Calculated properties

Within HSE06, zinc-blende CdTe (space group F-43m) (remark: of the electrons alone, at long wavelengths) is found to have an index of refraction (n) of 2.66 and a linear birefringence of 0.000. Measurements on it find a refractive index of 2.75 (below the absorption edge).

hexagonal PbPt was studied in PBE, where its formation energy per atom equals -0.22 eV atom⁻¹. In the lab, it shows a formation enthalpy of -69 kJ/mol (give or take 0.034, by direct synthesis calorimetry).

beta-Na2S2 (space group P63/mmc) was studied in r²SCAN0, where its formation energy per atom equals -1.04 eV atom⁻¹. When it is measured, the formation enthalpy is -398 kJ/mol, or -1.03 eV/atom (powder, 298.15 K, experimental value quoted from the National Bureau of Standards tables).

Mn2Al3Si3O11(OH)3 (space group P21/m) was studied in BLYP, where its spin magnetic moment of Mn equals 4.20 μB.